First-principles data

GaInSe2 (space group R3m, #160), free-standing 2D crystal, 3L / PBE+D3(BJ) (remark: doubtful) / conduction band minimum below the vacuum level 4.91 eV
(11-20)-oriented ZrHfCN surface (space group R3m, #160), 6.5 Å thick film / DFT-PBEsol (remark: doubtful) / density of states within about 0.2 eV of the Fermi energy 0.508 states/eV per atom
Be2SeS (space group P-4m2, #115) / LAK / maximum zone-centre phonon frequency ω_max of the modelled cell 653.6 1/cm / mixing energy relative to BeSe and BeS in the F-43m structure 18.39 meV/atom
beta-Zr2N2S, neutral N-on-S antisite defect, simulation box of 30 atoms / DFT-PBEsol / calculated max. energy gap near EF 0.548 eV / calculated E_LUMO − E_HOMO 0.000 eV; vs lab value: Zr2N2S (P63/mmc): optical gap = 2.9 eV (film, nanostructure, 99 nm, ellipsometry)
Mo6IrCu (space group P4/mmm), neutral Ir-on-Mo antisite (next to 4 Cu and 8 Mo), 32-atom cell / DFT-PBE / avg. 1NN radial relaxation around the defect (+ outward, − inward) -0.025 Å / largest displacement magnitude among host-lattice atoms 0.092 Å
BaSrHfZrO6 (space group Pmmm) / DFT-PBE / atomic volume 14.7 A^3/atom
(110)-oriented NaH surface (space group Fm-3m, #225), 8.5 Å thick film / revPBE / conduction band minimum below the vacuum level 1.25 eV
scheelite VLuO4, neutral vanadium-site vacancy, 24-atom supercell, referenced to the pure elements / AM05 (remark: doubtful: it includes the strain energy of another functional's geometry) / formation enthalpy 15.90 eV
(110)-oriented B1 SrO surface, 5.4 Å thick film / HSE06@PBE / valence band maximum below the vacuum level 4.02 eV
SnSSe (space group Cm) / r2SCAN+D3(BJ) / average interlayer distance d 6.122 Å
Cd3SeTe2 (space group P3m1), neutral Se vacancy, 24-atom cell, from the pure elements / DFT-PBE / formation enthalpy 2.51 eV
YSc2N3 (space group P2/m) / DFT-PBEsol / calculated E_LUMO − E_HOMO 0.000 eV